Simulation summary

When Cd3Sb2S4Te2 [R-3m] (on the lattice of Ca3Sb2S4Te2) is calculated with r2SCAN+rVV10 (remark: without LO-TO splitting), the highest Γ-point phonon frequency is 248 cm^-1. When BeSe (F-43m) is measured, the highest zone-centre phonon is 501 cm⁻¹ (film, Raman scattering). We ran r2SCAN on wurtzite BeSe (+1.5% shear strain between [1-100] and [11-20]) (remark: without LO-TO splitting) and found that its highest Γ-point phonon frequency is 560 cm^-1. We ran LDA on Pb2SnSTe2 [P3m1] (-0.8% biaxial strain in the (0001) plane) (remark: without LO-TO splitting) and found that its highest Γ-point phonon frequency is 182 cm^-1. We ran PBEsol on InGa$_{3}$AsBi$_{3}$ [R3m] (on the lattice of InGa3AsSb3) (remark: without LO-TO splitting) and found that its highest Γ-point phonon frequency is 255 cm^-1. We ran r2SCAN on MgSnSbBi [R3m] (remark: without LO-TO splitting) and found that its highest Γ-point phonon frequency is 268 cm^-1. We ran PET-OMAD-S (machine-learned potential) on ReB2 [R-3m] (+0.8% biaxial strain in the (10-10) plane) (remark: without LO-TO splitting) and found that its highest Γ-point phonon frequency is 930 cm^-1. We ran PET-OMAD-S (machine-learned potential) on GaB3Sb2As2 [Cm] (remark: without LO-TO splitting) and found that its highest Γ-point phonon frequency is 626 cm^-1. We ran HSE06+D3(BJ) on TaCsOI$_{3}$Br [P1] (remark: without LO-TO splitting) and found that its highest Γ-point phonon frequency is 615 cm^-1. We ran PET-OMAD-S (machine-learned potential) on stannite ZnCu$_{2}$SiTe$_{4}$ (-0.75% uniaxial strain along [110]) (remark: without LO-TO splitting) and found that its highest Γ-point phonon frequency is 344 cm^-1. We ran r2SCAN+D3(BJ) on AtCl3 [Cmc21] (remark: without LO-TO splitting) and found that its highest Γ-point phonon frequency is 322 cm^-1. When ZnPdRhY [F$\bar{4}$3m] is calculated with PBEsol (remark: without LO-TO splitting), the highest Γ-point phonon frequency is 194 cm^-1. When Sn3Pt2S8Se2 [P3m1] (-1.5% uniaxial strain along [11-20]) is calculated with rVV10 (remark: without LO-TO splitting), the highest Γ-point phonon frequency is 334 cm^-1.